DFT results

formula	symmetry	case	functional	remark	c-axis lattice thermal conductivity at 300 K [W/mK]	experiment
Al7P4As2Sb	R3m	-	PBEsol	doubtful	11.82	-
Ga6PAs5	No. 115	-	r2SCAN	doubtful	24.96	-
Lu2S2Te	No. 164	-	PBEsol	doubtful: two programs disagree under PBEsol	2.496	-
1T-HfSe2	No. 164	-1.2% biaxial strain in the (0001) plane	rVV10	doubtful	1.795	-
anatase TiO2	I41/amd	-	r2SCAN	doubtful: two programs disagree under PBEsol	7.354	TiO2 (I41/amd): thermal conductivity = 4.3 W/(m K) (film, 345 nm, along c, 295 K, time-domain thermoreflectance)
Sc2InAl3N6	No. 156	-	r2SCAN	doubtful	6.760	-
wurtzite HgS	-	-	PBEsol	doubtful	1.950	-
GeSi2	No. 141	-	PBEsol	doubtful: two programs disagree under PBEsol	44.00	-
PtSO4	No. 82	-	PBEsol	doubtful: two programs disagree under PBEsol	5.055	-
ordered Mg0.2Hg0.4Zn0.4S	No. 160	-	r2SCAN	doubtful: two programs disagree under PBEsol	0.634	-
MgGa2SiN4	I-42m	+3% biaxial strain in the (001) plane	r2SCAN	doubtful: two programs disagree under PBEsol	58.80	-
Mg2BeZnS4	No. 160	-	PBEsol	doubtful	5.032	-
MgCd2ZnS4	P3m1	-	PBEsol	doubtful	5.932	-
chalcopyrite CuBSe2	-	-	r2SCAN	doubtful	8.172	-
ordered Cd0.5Hg0.5Se	No. 156	2 + 2 superlattice	r2SCAN	doubtful: two programs disagree under PBEsol	0.717	-
AgTl3P2Se2	No. 115	-	r2SCAN	doubtful: two programs disagree under PBEsol	1.440	-